We ran r2SCAN+rVV10 on a Pb$_\text{Bi}$ center in RhBiS (space group P2$_1$3) (on 1 of 8 sublattice sites) and found that its calculated widest gap in the density of states around E$_F$ is 0.424 eV and its calculated occupied-unoccupied gap is 0.000 eV. When RbAu3Si (space group R3) is calculated with mBEEF, the calculated widest gap in the density of states around E$_F$ is 0.221 eV and the calculated occupied-unoccupied gap is 0.221 eV. When Sr substituting for Ba in 2H-BaNiO3 (space group P63/mmc) (1 in 6) is calculated with HSE06, the calculated widest gap in the density of states around E$_F$ is 3.132 eV and the calculated occupied-unoccupied gap is 3.132 eV. When SiSn (space group P3m1) is calculated with PBEsol, the calculated widest gap in the density of states around E$_F$ is 0.204 eV and the calculated occupied-unoccupied gap is 0.204 eV. When Y substituting for La in LiLa2FeO6 (space group R-3) (1 in 8) is calculated with GW (G₀W₀@HSE06) (remark: not the ground state), the calculated widest gap in the density of states around E$_F$ is 3.422 eV and the calculated occupied-unoccupied gap is 3.422 eV. We ran DD-r2SCANH on In$_2$AlP$_3$ (space group C222) and found that its calculated widest gap in the density of states around E$_F$ is 2.407 eV and its calculated occupied-unoccupied gap is 2.407 eV. We ran r2SCAN on CaF2 (space group Pnma) and found that its calculated widest gap in the density of states around E$_F$ is 8.727 eV and its calculated occupied-unoccupied gap is 8.727 eV. Experiment gives CaF2 (Fm-3m) a band gap of 11.92 eV. We ran PBEsol on In$_3$Ga$_3$P$_5$As (space group Pm) and found that its calculated widest gap in the density of states around E$_F$ is 0.395 eV and its calculated occupied-unoccupied gap is 0.395 eV. We ran vdW-DF-cx on 1T-PtS2 (space group P-3m1) and found that its calculated widest gap in the density of states around E$_F$ is 0.658 eV and its calculated occupied-unoccupied gap is 0.658 eV. Experimentally, it has a band gap of 0.95 eV. We ran HISS on MgSnZn$_2$O$_4$ (space group Cm) and found that its calculated widest gap in the density of states around E$_F$ is 2.747 eV and its calculated occupied-unoccupied gap is 2.747 eV. When a neutral V$_\text{N}$ center (2-fold site) in RbLaSiC$_4$N$_8$ (space group I-4) (calculated in a cell of 30 atoms) is calculated with r2SCAN+rVV10, the calculated widest gap in the density of states around E$_F$ is 2.923 eV and the calculated occupied-unoccupied gap is 0.802 eV. When a Sb$_\text{N}$ center (site 4 of 6) in AlB$_2$N$_3$ (space group Pm) (on 1 of 36 sublattice sites) is calculated with M08-HX, the calculated widest gap in the density of states around E$_F$ is 4.922 eV and the calculated occupied-unoccupied gap is 4.922 eV. When a neutral Si$_\text{Sn}$ center (next to 2 Si and 2 Sn) in SnSi$_2$ (space group P2/m) (calculated in a cell of 24 atoms) is calculated with HISS, the calculated widest gap in the density of states around E$_F$ is 0.902 eV and the calculated occupied-unoccupied gap is 0.902 eV. We ran HSE06 on a neutral Zr$_\text{Sr}$ center in SrZrN$_2$ (space group R-3m) (calculated in a cell of 52 atoms) and found that its calculated widest gap in the density of states around E$_F$ is 1.303 eV and its calculated occupied-unoccupied gap is 0.000 eV. When Mo$_4$SSe$_4$Te$_3$ (space group Cm) is calculated with HSE06, the calculated widest gap in the density of states around E$_F$ is 0.782 eV and the calculated occupied-unoccupied gap is 0.782 eV. When an Al$_\text{Sn}$ center in AgBiSnS$_4$ (space group Imma) (on 1 of 4 sublattice sites) is calculated with HSE06 (remark: doubtful: the k-mesh, or the interpolation on it, may be too coarse), the calculated widest gap in the density of states around E$_F$ is 0.805 eV. We ran HSE06 on GaAl2B3N6 (space group Pm) and found that its calculated widest gap in the density of states around E$_F$ is 4.290 eV and its calculated occupied-unoccupied gap is 4.290 eV. When an I$_\text{Se}$ center in BaAg$_2$SnS$_2$Se$_2$ (space group C2) (on 1 of 8 sublattice sites) is calculated with r2SCAN+SOC, the calculated widest gap in the density of states around E$_F$ is 0.508 eV and the calculated occupied-unoccupied gap is 0.000 eV. We ran HSE06 on a K$_\text{Cs}$ center in CsRbTl$_2$I$_4$ (space group P2/m) (on 1 of 4 sublattice sites) and found that its calculated widest gap in the density of states around E$_F$ is 3.797 eV and its calculated occupied-unoccupied gap is 3.797 eV. We ran HSE06 on a neutral V$_\text{F}$ center (site 3 of 3) in SrCuNiF$_6$ (space group C2) (calculated in a cell of 27 atoms) (remark: doubtful) and found that its calculated widest gap in the density of states around E$_F$ is 1.512 eV. We ran DD-r2SCANH on a Lu$_\text{Sc}$ center (site 2 of 2) in LaY$_3$Sc$_4$O$_{12}$ (space group Pm) (on 1 of 8 sublattice sites) and found that its calculated widest gap in the density of states around E$_F$ is 6.974 eV and its calculated occupied-unoccupied gap is 6.974 eV. When a Cd$_\text{In}$ center (site 4 of 5) in TlIn$_5$S$_6$ (space group P2$_1$/m) (on 1 of 20 sublattice sites) is calculated with DD-RSH-CAM, the calculated widest gap in the density of states around E$_F$ is 1.060 eV, the calculated occupied-unoccupied gap is 0.678 eV, the net magnetic moment of the simulation cell (spin only) is 1 Bohr magnetons and the maximum site-projected spin moment is 0.122 Bohr magnetons. When an Al$_\text{Ta}$ center in Ba$_3$SrTa$_2$O$_9$ (space group P-3m1) (on 1 of 4 sublattice sites) is calculated with r2SCAN+rVV10, the calculated widest gap in the density of states around E$_F$ is 2.994 eV and the calculated occupied-unoccupied gap is 0.307 eV. When CdCo$_2$F$_6$ (space group P-31m) is calculated with HSE06, the calculated widest gap in the density of states around E$_F$ is 3.974 eV, the calculated occupied-unoccupied gap is 3.974 eV and the maximum site-projected spin moment is 2.777 Bohr magnetons. We ran HSE06 on In$_4$Ga$_3$AlP$_8$ (space group Pm) and found that its calculated widest gap in the density of states around E$_F$ is 1.800 eV and its calculated occupied-unoccupied gap is 1.800 eV. We ran PBEsol0 on a neutral V$_\text{Cs}$ center in CsGaSe$_2$ (space group C2/c) (calculated in a cell of 32 atoms) (remark: doubtful: the k-mesh, or the interpolation on it, may be too coarse) and found that its calculated widest gap in the density of states around E$_F$ is 3.228 eV. We ran HSE06 on BiNbO$_4$ (space group P-1) and found that its calculated widest gap in the density of states around E$_F$ is 3.967 eV and its calculated occupied-unoccupied gap is 3.967 eV. In experiments on it, the band gap is 3.36 eV (powder, diffuse reflectance). When an I$_\text{Te}$ center (6-fold site) in Te$_4$O$_9$ (space group R-3) (on 1 of 8 sublattice sites) is calculated with rev-vdW-DF2, the calculated widest gap in the density of states around E$_F$ is 1.155 eV and the calculated occupied-unoccupied gap is 0.000 eV. When a neutral V$_\text{Ga}$ center (site 1 of 4) in Ga$_2$AlN$_3$ (space group Pm) (calculated in a cell of 48 atoms) is calculated with PBEsol, the calculated widest gap in the density of states around E$_F$ is 1.683 eV and the calculated occupied-unoccupied gap is 0.368 eV. Experimentally, Ga2AlN3 (alloy, P63mc) has a band gap of 4.09 eV (film, photoluminescence peak). We ran r2SCAN on a Tl$_\text{Hg}$ center in Mg$_2$HgSe$_3$ (space group Cc) (on 1 of 6 sublattice sites) (remark: doubtful: the moment doesn't fit the electron count, so bands are partly filled on this k-mesh) and found that its calculated widest gap in the density of states around E$_F$ is 1.106 eV and its calculated occupied-unoccupied gap is 0.000 eV. We ran HISS on a neutral Cu$_\text{Sc}$ center (6-fold site) in CsSc$_3$Cu$_2$Te$_6$ (space group C2/m) (calculated in a cell of 36 atoms) and found that its calculated widest gap in the density of states around E$_F$ is 1.192 eV. We ran DD-RSH-CAM on MgTiIrAl (space group F-43m) and found that its calculated widest gap in the density of states around E$_F$ is 1.381 eV and its calculated occupied-unoccupied gap is 1.381 eV.